LDA gives tetragonal Ca5OS4 (I4/mmm, tetragonal) an average volume per atom of 20.4 Å3/atom.
PET-MAD-S 1.6 (machine-learned potential) predicts that trigonal YIn2N3 (P-3m1, trigonal) has an average volume per atom of 13.2 Å3/atom.
r2SCAN gives tetragonal Cs2BrI (P4/mmm, tetragonal) an average volume per atom of 54.6 Å3/atom.
PBE+D3 predicts that Cd2STe (P3m1) (+1% uniaxial strain along [11-20]) has an average volume per atom of 30.1 Å3/atom.
PBEsol predicts that cubic LaZn (Pm-3m, cubic) has an average volume per atom of 25.1 Å3/atom. Experiment gives LaZn (Pm-3m) a volume of 26.37 Å³/atom (diffraction).
LDA predicts that tetragonal niobium nitride (I41md, tetragonal) has an average volume per atom of 10.7 Å3/atom. When NbN (Fm-3m) is measured, the volume is 10.57 Å³/atom (diffraction).
PBEsol predicts that AlI3O9 (P63) has an average volume per atom of 13.7 Å3/atom.
PBEsol gives tetragonal Cu3Au5 (I4/mmm, tetragonal) an average volume per atom of 15.0 Å3/atom.
PBEsol predicts that trigonal MnFeNi (P3m1, trigonal) has an average volume per atom of 10.2 Å3/atom.
BLYP gives hexagonal ZrRuC (P-62m, hexagonal) (ε_biax = -1.2% in the (11-20) plane) an average volume per atom of 13.2 Å3/atom.
r²SCAN+rVV10 predicts that tetragonal PbCaTi2O6 (P4/mmm, tetragonal) has an average volume per atom of 11.7 Å3/atom.
PBEsol gives rhombohedral CdSnSb2 (R3m, rhombohedral) (ε_biax = -3% in the (0001) plane) an average volume per atom of 33.2 Å3/atom.
PET-MAD-S 1.6 (machine-learned potential) predicts that orthorhombic NbWO4 (Cmmm, orthorhombic) (ε_biax = +2.4% in the (001) plane) has an average volume per atom of 11.7 Å3/atom.
PET-OMAD-S+D3(BJ) (machine-learned potential) gives B6P (R-3m) an average volume per atom of 8.5 Å3/atom.
PBE gives Hf3ZrO8 (P1) an average volume per atom of 11.5 Å3/atom.
r2SCAN gives hexagonal Li8TiO6 (P63cm, hexagonal) an average volume per atom of 9.4 Å3/atom.